According to hybrid DFT (HSE06), a (110)-oriented HHfN surface (F4̄3m) (film 7.0 angstroms in thickness) has an IP of 4.95 eV.

According to DFT-PBEsol, the (11-20) surface of SrGeF (R-3m) (4.1 Å film) has an IP of 3.48 eV.

At the HISS level, the (100) surface of FrNaH2 (P4/nmm) (4.5 Å film) shows an IP of 4.69 eV.

According to DFT (LDA), a 2D form of TiHf₂S₆ (titanium hafnium sulfide) (P3̄1m) (1 monolayer) has an IP of 6.36 eV.

At the DFT (r2SCAN) level, a (100)-oriented GaNO₂Zn₂ surface (Cmc2₁) (film 4.8 angstroms in thickness) shows an IP of 5.55 eV.

At the hybrid DFT (HSE06) level, a (112̄0)-oriented surface of CsRbPtC₂ (cesium rubidium platinum carbide) (P3m1) (film 5.5 angstroms in thickness) shows an IP of 1.53 eV.

At the HSE06+D3 level, a 2D form of astatine (Cmce) (layer count 4) shows an IP of 6.06 eV.

At the DFT-PBEsol level, the (100) surface of Tl2MnSnTe4 (I-42m) (4.2 Å film) (remark: not the ground state) shows an IP of 4.74 eV.

As measured, CdTe (F-43m) has an ionisation energy of 5.78 eV ((110) face). According to DFT (LDA), the (110) surface of CdTe (Pnma) (7.9 Å film) has an IP of 5.45 eV.

According to DFT (r2SCAN), a (010)-oriented HLuOSe surface (P2₁/m) (film 7.8 angstroms in thickness) has an IP of 5.20 eV.

At the DFT (LDA) level, a (010)-oriented AsCa₂GaGe surface (P2₁/m) (film 8.3 angstroms in thickness) shows an IP of 3.85 eV.

According to r²SCAN+D3(BJ)-ATM, the (11-20) surface of CsLaTe2 (R-3m) (9.4 Å film) has an IP of 4.42 eV.

As measured, ZnSe (F-43m) has an ionisation energy of 6.7 eV (sum of band gap and electron affinity). At the DFT-PBEsol level, the (11-20) surface of ZnSe (R3m) (4.0 Å film) shows an IP of 5.87 eV.

According to r²SCAN+D3(BJ), a 2D form of lanthanum triiodide (Cmcm) (layer count 3) has an IP of 6.21 eV.

At the DFT (LDA) level, a 2D form of Cl₂GeY₂ shows an IP of 4.73 eV.

According to DFT-PBEsol, a (010)-oriented surface of Sn₅Se₄ (tin selenide) (P2₁/c) (film 11.4 angstroms in thickness) has an IP of 4.31 eV.

According to TASK, the (100) surface of Ga4AlSb5 (I-4) (19.4 Å film) has an IP of 4.88 eV.

At the DFT (r2SCAN) level, the (010) surface of InGa2Sb3 (Cmc21) (11.4 Å film) shows an IP of 4.65 eV.

At the DFT-PBEsol level, a slab cut parallel to the (010) plane of magnesium telluride (~14 Å thick, outermost Te replaced by S) shows an IP of 5.41 eV.

According to rev-vdW-DF2, a sheet of AlSCl (P3m1) (2 layers) (remark: doubtful) has an IP of 7.91 eV.

According to DFT (LDA), a (100)-oriented surface of KLiS (potassium lithium sulfide) (P4/nmm) (film 4.3 angstroms in thickness) has an IP of 3.07 eV.

According to DFT-PBEsol, the (11-20) surface of WAlN2 (P3m1) (6.0 Å film) has an IP of 3.94 eV.

At the DFT (r2SCAN) level, the (11-20) surface of Li6AsSb (P-6m2) (11.2 Å film) shows an IP of 4.33 eV.

According to r²SCAN+D3(BJ)-ATM, a (010)-oriented ordered Mg₀.₂Zn₀.₈Se₀.₈Te₀.₂ surface (Imm2) (film 6.1 angstroms in thickness) has an IP of 5.50 eV.